We ran PBEsol on a manganese substitutional on cadmium (site 3 of 4) in Cd$_{4}$Hg$_{3}$Te$_{7}$ (space group R3m) (1 in 12) (remark: doubtful: it includes the strain energy of another functional's geometry) and found that its energy of substitution is 0.93 eV.
We ran r²SCAN+rVV10 on the neutral lead self-interstitial in Pb$_{5}$SnS$_{5}$Te (space group Cm) (36-atom cell, from the pure elements) and found that its formation energy E$_{f}$ is 1.07 eV.
When a two-dimensional (2D) nanosheet of Ca$_{2}$SCl$_{2}$ (space group R-3m) (3 layers) is calculated with r²SCAN+D4, the ionisation energy is 7.38 eV.
When FrY$_{2}$F$_{7}$ (space group Cmmm) is calculated with PBEsol, the computed largest energy gap near the Fermi level is 6.513 eV and the computed E$_{gap}$ (HOMO-LUMO) is 6.513 eV.
When neutral antisite phosphorus on the arsenic sublattice (next to 2 Nb and 4 Ta) in Ta$_{2}$Nb$_{4}$As$_{3}$P$_{3}$ (space group Cm) (36-atom cell, from the pure elements) is calculated with r2SCAN, the formation energy E$_{f}$ is -0.67 eV.
When a neutral missing gold atom in MnRh$_{4}$AuGa$_{2}$ (space group P4/mmm) (32-atom cell) is calculated with PBEsol, the mean radial displacement of the defect's first coordination shell (positive outward) is -0.055 Å and the max. displacement of host atoms is 0.123 Å.
When MgZnO$_{2}$ (100) (space group P-4m2) (4.9 Å film) is calculated with r2SCAN, the computed minimum direct energy gap is 2.506 eV. When MgZnO2 (alloy, P63mc) is measured, the band gap is 4.5 eV (film).
We ran r2SCAN on a two-dimensional (2D) nanosheet of Pb$_{4}$O$_{2}$SBr$_{2}$ (space group C2/m) (1 layer) and found that its electron affinity (EA) is 3.51 eV.
When TiCuSb (001) (space group I4/mmm) (20.1 Å film) is calculated with WC, the electronic DOS in a window of about ±0.2 eV centered on the Fermi energy is 0.683 states/eV per atom.
We ran BEEF-vdW on a manganese substitutional on scandium in ScAl$_{2}$Si$_{2}$ (space group P-3m1) (16.7% Mn) (remark: doubtful: the k-mesh, or the interpolation on it, may be too coarse) and found that its electronic DOS in a window of about ±0.4 eV centered on the Fermi energy is 0.354 states/eV per atom.
We ran HSE06 on Sr$_{3}$Pt$_{8}$Zn (space group Cm) and found that its electronic DOS in a window of about ±0.4 eV centered on the Fermi energy is 0.344 states/eV per atom.
When a palladium substitutional on aluminum in ZnAl$_{2}$O$_{4}$ spinel (1 in 8) is calculated with LDA (remark: doubtful: it includes the strain energy of another functional's geometry), the energy of substitution is 7.78 eV.
We ran r2SCAN on a platinum substitutional on molybdenum in La$_{2}$MoO$_{6}$ (space group I4$_{1}$/acd) (1 in 4) (remark: doubtful: a label or description may not fit the structure that was computed) and found that its average nearest-neighbor distance at the 4-coordinate dopant site is 1.887 Å.
When a gallium substitutional on zinc in Sr$_{4}$Zn$_{2}$AlSi$_{5}$ (space group P-6m2) (1 in 6) is calculated with PBEsol (remark: doubtful: the cells may differ in a second way, such as a distortion that only some of them made, so their differences needn't come from the stated change), the electronic DOS in a window of about ±0.4 eV centered on the Fermi energy is 0.387 states/eV per atom.
We ran r²SCAN+rVV10 on Ni substituting for Al in YbAl2 (space group Fd-3m) (1 in 16) and found that its energy of substitution is -0.01 eV.
When neutral antisite zirconium on the magnesium sublattice in MgZr$_{3}$O (space group Pm-3m) (35-atom cell, from the pure elements) is calculated with LAK (remark: doubtful: it includes the strain energy of another functional's geometry), the formation energy E$_{f}$ is -0.42 eV.
When V$_{2}$CoNi$_{2}$Si$_{4}$ (space group P3m1) is calculated with MACE-MPA-0 (machine-learned potential), the formation enthalpy is -0.19 eV atom⁻¹.
When the (001) surface of Pt2Cu (space group Cmcm) (5.8 Å film) is calculated with PBEsol, the γ$_{surf}$ is 2.27 J/m2.
When Ni substituting for Cr (14-fold site) in Cr (space group Pm-3n) (1 in 32) is calculated with r2SCAN, the electronic DOS in a window of about ±0.4 eV centered on the Fermi energy is 0.792 states/eV per atom.
We ran BEEF-vdW on the (111) surface of vacancy-ordered double perovskite Rb2ZrCl6 (space group Fm-3m) (5.8 Å film) and found that its electron affinity (EA) is 3.45 eV.
When LaYRhCu (110) (space group F-43m) (7.4 Å film) is calculated with r2SCAN, the computed electronic band gap is 0.00 eV.
We ran EAM (force field) on Ta$_{6}$Fe$_{7}$ mu phase and found that its mean atomic volume is 13.9 Å³/atom.
When Cd2Hg2ZnSe2S3 (space group Cm) is calculated with Stillinger-Weber (force field), the mean atomic volume is 25.0 Å³/atom.
When a (0001) film of Ti2W3 (about 9 Å thick ({111} on the underlying cubic axes), with Ta for the outermost Ti) is calculated with r2SCAN, the work function Φ is 3.62 eV.